Calculated properties

Calculations on a free-standing 2D crystal of ordered GaSe₀.₅S₀.₅ in #12 (2-layer slab) with PBE+D4 yield a calculated band gap of 1.75 eV.
Calculations on a Cl substitutional on S (next to 1 Mo and 2 W) in TaWMo₂S₈ in #25 (1 out of 16) with DFT-LDA yield a density of states within about 0.4 eV of the Fermi level of 0.302 states/eV per atom.
Calculations on the (11-20) surface of YAlO3 in R-3c (8.0 Å film) with HSE06@PBE yield an ionization energy of 7.65 eV.
Calculations on In₂Ga₂SbP₃ in #35 with PBE+D3 yield a volume of 25.6 Å³/atom.
With DFT (PBEsol), we obtain for a neutral In-on-Sb antisite (site 3 of 4) in In₅AlSb₆ in #25 (24-atom simulation cell) (remark: doubtful) a net spin moment of the cell of 0.189 μB and a largest spin moment on one atom of 0.014 μB.
With PBE+D3(BJ), we obtain for a neutral Ti vacancy defect in TiZrS₂Se₂ in #164 (24-atom simulation cell) a mean outward shift of the defect site's first shell of neighbours of 0.052 Å and a largest shift of a host atom of 0.108 Å.
With optB88-vdW, we obtain for the magnesium phosphide (11-20) surface in #164 (t_film = 12.4 Å) an electron affinity of 3.65 eV.
Calculations on the Mg₃Au (0001) surface in #165 (t_film = 4.3 Å) with DFT (PBE) yield a density of states within about 0.2 eV of the Fermi level of 0.477 states/eV per atom.
With rev-vdW-DF2, we obtain for PtSSe in #156 a lattice constant a of 3.685 Å and a lattice constant c of 4.908 Å.
With DFT (PBE), we obtain for the (10-10) surface of Mg2CdO3 in P-3m1 (5.4 Å film) an ionization energy of 2.79 eV.
With DFT (PBE), we obtain for the CdHgZn₂S₄ (11-20) surface in #156 (t_film = 6.0 Å) a surface energy of 0.28 J/m2.
With DFT (PBE), we obtain for the NiAgCu₂ (10-10) surface in #164 (t_film = 4.6 Å) a density of states within about 0.2 eV of the Fermi level of 0.729 states/eV per atom.
Calculations on the CoCuSi₂ (010) surface in #26 (t_film = 11.3 Å) with DFT (PBEsol) yield a density of states within about 0.2 eV of the Fermi level of 0.502 states/eV per atom.
Calculations on the (11-20) surface of AlNbN2 in R-3m (5.8 Å film) with r2SCAN meta-GGA yield a work function of 3.61 eV.
Calculations on the (100) surface of HfTiGeSi3 in C2 (8.6 Å film) with DFT (PBEsol) yield a work function of 4.11 eV.
With DFT (PBE), we obtain for the clinopyroxene magnesium metagermanate (001) surface (t_film = 7.7 Å) a mean distance to the nearest neighbour of 1.797 Å, a distance between the film's outermost nuclei of 6.485 Å and a shortest distance between two atoms of 1.690 Å.
With r2SCAN meta-GGA, we obtain for hexagonal lanthanum oxide a calculated band gap of 4.23 eV. In experiments on it, the band gap is 5.8 eV (hexagonal).
With DFT (PBE), we obtain for Hf₃ZrCN₃ in #107 a density of states within about 0.4 eV of the Fermi level of 0.251 states/eV per atom.
With vdW-DF2, we obtain for a Se substitutional on P (site 1 of 2) in ordered AlP₀.₅As₀.₅ in #160 (1 out of 8) (remark: doubtful) a net spin moment of the cell of 0.307 μB and a largest spin moment on one atom of 0.039 μB.
With DFT (PBEsol), we obtain for defect chalcopyrite zinc indium selenide a lattice constant a of 5.668 Å and a lattice constant c of 11.48 Å. In experiments on it, a = 5.711, c = 11.42 Å (defect chalcopyrite, 298 K).
Calculations on the (110) surface of ZnTe in F-43m (10.6 Å film) with r2SCAN meta-GGA yield an ionization energy of 5.30 eV. Experiment gives it an ionisation energy of 5.76 eV ((110) face).
With WC, we obtain for cubic strontium titanate in #221 a volume of 11.8 Å³/atom. When SrTiO3 (Pm-3m) is measured, the volume is 11.91 Å³/atom (diffraction).
With MACE-MPA-0 (machine-learned potential), we obtain for lanthanum nickel borocarbide in #139 a volume of 11.8 Å³/atom.
Calculations on Sn substituting for Ga in Ga2S2Te in I41md (1 in 12) with DFT (PBEsol) yield a substitution energy of 1.48 eV.